First-principles data

r2SCAN+rVV10 gives C$_{12}$H$_{36}$Cl$_2$MoP$_4$ (I$\bar{4}$2m, No. 121) a mean Mo Bader volume of 15.8 Å3, a mean C Bader volume of 12.3 Å3, a mean P Bader volume of 11.4 Å3, a mean H Bader volume of 6.6 Å3 and a mean Cl Bader volume of 33.5 Å3.

r2SCAN+rVV10 gives Cl$_8$H$_2$HgPu (P$\bar{1}$, No. 2) a mean Hg Bader volume of 19.7 Å3, a mean Pu Bader volume of 18.0 Å3, a mean H Bader volume of 3.5 Å3 and a mean Cl Bader volume of 31.6 Å3.

r2SCAN+U predicts that Ca$_2$O$_6$TiV (P2$_1$/m, No. 11) has a CBM effective mass of 1.10 m_e.

r2SCAN gives GeLa$_2$Zn$_2$ (C2/m, No. 12) a La 5d orbital occupancy per atom of 2.4, a normalized first moment of the occupied La 5d projected density of states about E$_F$ of -1.61 eV, a La 4f orbital occupancy per atom of 0.1, a normalized first moment of the occupied La 4f projected density of states about E$_F$ of -1.31 eV, a Zn 3d orbital occupancy per atom of 9.9 and a normalized first moment of the occupied Zn 3d projected density of states about E$_F$ of -7.25 eV.

r2SCAN gives YbAu2In (Fm-3m) an absorptive part of the interband relative permittivity at 0.5 eV of 162, an absorptive part of the interband relative permittivity at 0.75 eV of 97, an absorptive part of the interband relative permittivity at 1 eV of 61, an absorptive part of the interband relative permittivity at 1.25 eV of 41, an absorptive part of the interband relative permittivity at 1.5 eV of 21 and an absorptive part of the interband relative permittivity at 2 eV of 9.0.

r2SCAN+rVV10 predicts that ordered Mg$_{0.4}$Cd$_{0.2}$Zn$_{0.4}$Te (I$\bar{4}$m2, No. 119) has a Cd 4d orbital occupancy per atom of 10, a normalized first moment of the occupied Cd 4d projected density of states about the VBM of -8.17 eV, a Zn 3d orbital occupancy per atom of 10, a normalized first moment of the occupied Zn 3d projected density of states about the VBM of -6.63 eV, a Te 5s orbital occupancy per atom of 1.9 and a normalized first moment of the occupied Te 5s projected density of states about the VBM of -10.69 eV.

r2SCAN predicts that Re2P5 (P-1) has an elastic stiffness constant C$_{24}$ of -29.9 GPa, an elastic stiffness constant C$_{25}$ of 15.1 GPa, an elastic stiffness constant C$_{26}$ of -5.5 GPa, an elastic stiffness constant C$_{34}$ of 11.6 GPa, an elastic stiffness constant C$_{35}$ of 18.2 GPa and an elastic stiffness constant C$_{36}$ of 10.3 GPa.

r2SCAN predicts that As$_2$Mg$_2$Ni (P6$_3$/mmc, No. 194) has a plasma frequency ω$_p$ of 3.51 eV, an rms Fermi velocity ⟨v_F²⟩^(1/2) of 3.50 ×10⁵ m/s, a ρλ of 17.2 ×10⁻¹⁶ Ω m², an ω$_p$,min of 3.35 eV, an ω$_p$,max of 3.58 eV and an electrical resistivity times electron mean free path (ρ·λ) for transport along the best axis of 16.1 ×10⁻¹⁶ Ω m².

r2SCAN+rVV10 gives Br$_6$GeHf (C2/m, No. 12) an E$_f$ of -1.17 eV per atom.

r2SCAN gives gallium(III) sulfide (P6$_1$22, No. 178) a bandgap pressure coefficient α$_P$ of 117 meV/GPa, a computed volumetric deformation potential of the energy gap of -4.50 eV, a computed V(∂E$_g$^dir/∂V) of -4.50 eV and a bulk modulus B of 38.5 GPa. Experiment gives Ga2S3 (Cc) a bulk modulus of 47 GPa (powder, high-pressure X-ray diffraction).

r2SCAN predicts that ytterbium ruthenate pyrochlore has an E$_f$ of -2.27 eV per atom.

r2SCAN+U gives CuF$_6$Os (P$\bar{3}$1c, No. 163) a shortest Os–F bond length of 1.91 Å and a shortest Cu–F bond length of 2.14 Å.

r2SCAN gives CaAg (Cmcm) a CIELAB lightness L* of 87, a CIELAB a* of 0.00, a CIE 1976 b* coordinate of 1 and a colour coordinate C* (CIELAB) of 1.

r2SCAN predicts that CoSiZn$_2$ (P6$_3$/mmc, No. 194) has a Co 3d orbital occupancy per atom of 8.2, a normalized first moment of the occupied Co 3d projected density of states about E$_F$ of -1.81 eV, a Zn 3d orbital occupancy per atom of 10, a normalized first moment of the occupied Zn 3d projected density of states about E$_F$ of -7.53 eV, a Si 3p orbital occupancy per atom of 3.5 and a normalized first moment of the occupied Si 3p projected density of states about E$_F$ of -4.11 eV.

r2SCAN predicts that Cu2Au4Al (I4/mmm) has a magnitude of e²qQ/h at the Al site of 1.67 MHz and a highest zero-field quadrupole resonance frequency of the Al nuclei of 0.501 MHz.

HSE06 predicts that Ba$_2$NiO$_5$Pd (Cmc2$_1$, No. 36) has a magnitude of the largest Ni magnetic moment within atomic spheres of 1.71 Bohr magnetons, a magnitude of the largest O magnetic moment within atomic spheres of 0.20 Bohr magnetons and a magnitude of the largest Pd magnetic moment within atomic spheres of 0.19 Bohr magnetons.